DFT results

| Formula | Space group | Theory | Remark | Result | expt. |
|---|---|---|---|---|---|
| orthorhombic Ag1 Ga1 Mg2 S4 | Pmn2_1, #31 | HSE | - | computed direct band gap 3.43 eV; computed SOC-corrected band gap 3.42 eV | - |
| orthorhombic Cs1 Cu1 S4 Y2 | Cmcm, #63 | r²SCAN | - | computed direct band gap 1.28 eV | - |
| orthorhombic Ag1 Ga1 Se1 Te1 | I2_12_12_1, #24 | HSE | - | computed direct band gap 1.33 eV; computed SOC-corrected band gap 1.15 eV | - |
| TbBi2O4Br | P4/mmm | HSE | 4f levels left out | computed direct band gap 2.84 eV | - |
| tetragonal In1 S3 Sc1 | I4_1/amd, #141 | HSE | - | computed direct band gap 2.45 eV; computed SOC-corrected band gap 2.43 eV; theoretical density 3.63 g cm⁻³; ΔE vs. competing phases 23 meV atom⁻¹ | - |
| monoclinic Hg1 Se2 Te1 | C2/m, #12 | HSE | - | computed direct band gap 1.16 eV; computed SOC-corrected band gap 0.96 eV | - |
| rhombohedral B3 O9 Sr3 Y1 | R-3, #148 | HSE | - | computed direct band gap 6.47 eV; computed SOC-corrected band gap 6.44 eV | - |
| orthorhombic Ag1 Nb1 O3 | Cmcm, #63 | HSE | - | computed direct band gap 2.58 eV; theoretical density 6.83 g cm⁻³; ΔE vs. competing phases 55 meV atom⁻¹ | Ag1 Nb1 O3 (Pbcm): band gap = 2.8 eV (polycrystal, UV-vis absorption); Ag1 Nb1 O3 (phase not stated): density = 6.8 g/cm³ (theoretical (X-ray) density) |
| monoclinic As1 Au1 O4 | C2/c, #15 | HSE | - | computed direct band gap 3.77 eV | - |
| Ca3MoO6 | P21/c | HSE | - | computed direct band gap 4.00 eV | - |
| orthorhombic Cd1 Cu2 Se4 Si1 | Pmn2_1, #31 | HSE | - | computed direct band gap 1.57 eV; computed SOC-corrected band gap 1.52 eV | - |
| monoclinic Rb1 Ru1 S2 | C2/c, #15 | HSE | - | computed direct band gap 1.20 eV; computed SOC-corrected band gap 1.01 eV | - |
| monoclinic Ag3 F6 Zn1 | P2_1/c, #14 | HSE | - | computed direct band gap 1.65 eV | - |
| BiHgO3 | R3 | HSE | - | computed direct band gap 2.14 eV | - |
| half-Heusler TiNiSn | F-43m | HSE | - | computed direct band gap 1.59 eV; computed SOC-corrected band gap 0.60 eV | - |
| monoclinic La1 Mg1 O6 Sr1 Ta1 | P2_1, #4 | HSE | - | computed direct band gap 5.92 eV | - |
| sulvanite Cu3NbSe4 | P-43m, #215 | HSE | - | computed direct band gap 2.74 eV; computed SOC-corrected band gap 2.16 eV | smallest direct gap = 2.45 eV (powder, optical absorption), band gap = 2.13 eV (optical) |
| tetragonal Be1 Cd1 Ge2 P4 | I-42m, #121 | HSE | - | computed direct band gap 1.06 eV; computed SOC-corrected band gap 0.92 eV | - |
| Mg2SeS | R-3m | HSE | - | computed direct band gap 3.74 eV; computed SOC-corrected band gap 2.77 eV | - |
| orthorhombic Ag2 Cd1 Ge1 S4 | Pna2_1, #33 | HSE | - | computed direct band gap 2.02 eV; computed SOC-corrected band gap 2.01 eV; theoretical density 4.71 g cm⁻³; ΔE vs. competing phases -16 meV atom⁻¹ | band gap = 2.32 eV (UV/vis/NIR diffuse reflectance), band gap = 2.32 eV (orthorhombic, Pna2_1), density = 4.827 g/cm³ (orthorhombic, Pna2_1, X-ray density) |
| monoclinic La2 Mo3 O12 | C2/c, #15 | HSE | - | computed direct band gap 5.10 eV | band gap = 3.6 eV (crystalline La2 Mo3 O12 with isolated MoO4 tetrahedra, powder, diffuse reflectance) |
| orthorhombic ordered Ge0.25Si0.75O2 | Immm, #71 | HSE | - | computed direct band gap 6.05 eV; computed SOC-corrected band gap 6.05 eV | - |
| tetragonal ordered CuGa0.5Al0.5Te2 | I-4, #82 | HSE | - | computed direct band gap 1.65 eV; computed SOC-corrected band gap 1.34 eV | CuGa0.5Al0.5Te2 (alloy, I-42d): band gap = 1.42 eV (nanostructure), band gap = 1.65 eV (film, optical absorption) |
| orthorhombic Mg1 O3 V1 | Cmcm, #63 | HSE | - | computed direct band gap 4.14 eV | - |
| triclinic F5 Pd2 | P-1, #2 | HSE | - | computed direct band gap 2.37 eV | - |
| rhombohedral In7 Te10 | R32, #155 | HSE | - | computed direct band gap 1.73 eV; computed SOC-corrected band gap 1.56 eV | - |
| monoclinic As1 Br4 Cs1 | C2/m, #12 | HSE | - | computed direct band gap 3.45 eV | - |
| monoclinic Ca1 Ga3 La1 O1 S6 | P2_1, #4 | HSE | - | computed direct band gap 3.83 eV; computed SOC-corrected band gap 3.79 eV | - |
| trigonal Ge1 In1 S3 | P-31m, #162 | HSE06+D3 | - | computed direct band gap 2.76 eV; computed SOC-corrected band gap 1.92 eV; theoretical density 4.39 g cm⁻³; ΔE vs. competing phases 8 meV atom⁻¹ | - |
| rock-salt MgO | - | r²SCAN+U+rVV10 | - | computed direct band gap 5.70 eV | band gap = 7.8 eV (magnesia) |
| BiInTeO6 | P321 | HSE | - | computed direct band gap 3.67 eV; computed SOC-corrected band gap 3.02 eV | - |
| cubic Ge1 Sc2 Te4 | Fd-3m, #227 | HSE | - | computed direct band gap 0.96 eV; computed SOC-corrected band gap 0.78 eV | - |